First-principles data

With PET-OMat-S (machine-learned potential), we obtain for Fe2S3N in Cc a bulk modulus B of 160 GPa.
Calculations on trigonal PbZnS2O8 in P-3, trigonal (in the BaZnS2O8 lattice) with GGA-PBEsol yield a computed E_g^dir of 4.407 eV.
With GGA-PBEsol, we obtain for monoclinic AlNbO4 in C2/m, monoclinic (+1.5% [010] uniaxial strain) an average volume per atom of 11.8 Å³ per atom.
Calculations on ZrO2 in P42/nmc (+0.75% shear strain between [100] and [001]) with HSE yield a mean nearest-neighbor separation of 2.072 Å, a shortest Zr–neighbor distance in the first coordination shell of 2.071 Å and a d_max from Zr to its first coordination shell of 2.074 Å.
Calculations on Ta3Mn2Ni in Cmmm with MACE-MPA-0 (machine-learned potential) yield a lowest zone-centre optic mode frequency (negative when imaginary) of 77.80 cm^-1.
With DFT-LDA, we obtain for orthorhombic C6H15Cl3CuN2O in Pna21, orthorhombic (P = 1.5 GPa) (remark: doubtful: the run may have ended in a false, metastable or unconverged electronic or spin state) a total magnetic moment per atom of 0.00 μB per atom.
Calculations on tetragonal Ru2PtNiN in P4/mmm, tetragonal (P = 10 GPa) with SevenNet-0 (machine-learned potential) yield an average volume per atom of 11.9 Å³ per atom.
Calculations on monoclinic C24H20O4 in P21/c, monoclinic with r2SCAN+D3(BJ) yield a computed electronic band gap of 0.49 eV.
With r²SCAN, we obtain for triclinic Ir8Te5S7 in P1, triclinic (under biaxial strain of +1.2% in the (001) plane) a cell parameter a of 6.484 Å, a lattice parameter b of 6.654 Å, a unit-cell parameter c of 8.887 Å, a mass per unit volume of 10.40 g/cm3, a mean nearest-neighbor separation of 2.450 Å and a shortest Te–neighbor distance in the first coordination shell of 2.521 Å.
With SevenNet-0 (machine-learned potential), we obtain for rhombohedral NiZnCl6 in R-3, rhombohedral an average volume per atom of 21.5 Å³ per atom.
Calculations on Zr10NbW in P-1 with r²SCAN yield a formation enthalpy of 0.08 eV per atom.
With GGA-PBEsol, we obtain for orthorhombic La4Ir3Zn in Pmm2, orthorhombic (uniaxially strained by +4.5% along [100], zero transverse strain) a DOS within ~0.2 eV of E_F of 0.674 states/eV per atom, a total energy per atom referenced to zero strain of 15.65 meV atom⁻¹ and a uniaxial stress σ (positive in tension) of 4.598 GPa.
With HSE, we obtain for Ga6AsBi5 in R3 (on the lattice of Ga6AsSb5) a computed electronic band gap of 0.00 eV.
With GGA-PBEsol, we obtain for orthorhombic Mn13Fe3 in Amm2, orthorhombic (remark: doubtful) a lowest zone-centre optic mode frequency (negative when imaginary) of 131.1 cm^-1.
With r²SCAN, we obtain for Pb2ZnHgTe4 in P2/m a shortest Hg–neighbor distance in the first coordination shell of 3.051 Å and a d_max from Hg to its first coordination shell of 3.067 Å.
Calculations on tetragonal TiCoNi2Ge2 in P4mm, tetragonal with HSE12s yield a DOS within ~0.2 eV of E_F of 0.262 states/eV per atom, a spin polarization ratio near the Fermi energy of -13.31 % and a maximum local spin moment of 2.611 Bohr magnetons.
Calculations on rhombohedral ScSbSeTe2 in R3m, rhombohedral with PET-OMat-S+D3(BJ) (machine-learned potential) yield a bulk modulus B of 45 GPa.
With GGA-PBEsol, we obtain for orthorhombic WMn2InB4 in Pmmm, orthorhombic a formation enthalpy of -0.26 eV per atom.
Calculations on CuSnBi in R-3m (at 1.5 GPa) with HSE yield a computed electronic band gap of 0.00 eV.
With WC, we obtain for BeO in P42/mnm an average volume per atom of 7.3 Å³ per atom. As measured, it has a volume of 6.97 Å³/atom (diffraction).
With MACE-MPA-0 (machine-learned potential), we obtain for monoclinic Ge2Bi2Te5 in Cm, monoclinic (under biaxial strain of +0.8% in the (100) plane) a total energy per atom referenced to zero strain of 0.880 meV atom⁻¹ and a ⟨σ_∥⟩ (tension positive) of 0.512 GPa.
Calculations on orthorhombic ZrTiSi3 in Cmmm, orthorhombic with r²SCAN yield a mass per unit volume of 4.336 g/cm3, a mean nearest-neighbor separation of 2.472 Å, a cell parameter a of 3.736 Å, a lattice parameter b of 24.80 Å, a unit-cell parameter c of 3.693 Å and an average Ti-site bond length (5 nearest neighbors) of 2.531 Å.
Calculations on orthorhombic Rh5Sn3 in Cmmm, orthorhombic with r²SCAN yield a DOS within ~0.2 eV of E_F of 0.529 states/eV per atom.
Calculations on orthorhombic Ga2HfO5 in Cmcm, orthorhombic with DFT-LDA (remark: doubtful: it includes the strain energy of another functional's geometry) yield a formation enthalpy of -2.72 eV per atom.